| compound | space group | theory | volume [Å³/atom] | observed |
|---|---|---|---|---|
| Mg7Cd24ZnTe32 | Fmm2 | HSEsol | 34 | - |
| rhombohedral Sc2TeS | #166 | r²SCAN+rVV10 | 21 | - |
| trigonal CrTeCl | #156 | r²SCAN+rVV10 | 25 | - |
| monoclinic Ag2In2SiS6 | #9 | r²SCAN+rVV10 | 23 | - |
| MnSn2O6 | P42/mnm | r²SCAN+U | 11 | - |
| orthorhombic La11In8Ga12ZrO48 | #22 | r²SCAN | 13 | - |
| SrAs2S4 | P1 | r²SCAN+rVV10 | 25 | - |
| orthorhombic AgZnGaSe3 | #20 | r²SCAN | 24 | - |
| K2NiF4-type Rb2MgF4 | I4/mmm | r²SCAN+rVV10 | 16 | - |
| tetragonal Ag2ZnSnTe4 | #82 | HSE06 | 32 | - |
| orthorhombic Zn3SeS2 | #36 | r²SCAN+rVV10 | 20 | - |
| cubic HfPd3 | #221 | r²SCAN | 16 | HfPd3 (P63/mmc): volume 15.57 Å³/atom (diffraction) |
| 2H-TaSe2 | P63/mmc | r²SCAN+D4 | 23 | volume 21.58 Å³/atom (diffraction) |
| orthorhombic La3Pd2Al9 | #71 | r²SCAN | 20 | - |
| tetragonal LiAg7 | #123 | r²SCAN | 17 | - |
| Ca2VO3 | P-3m1 | r²SCAN+U | 12 | - |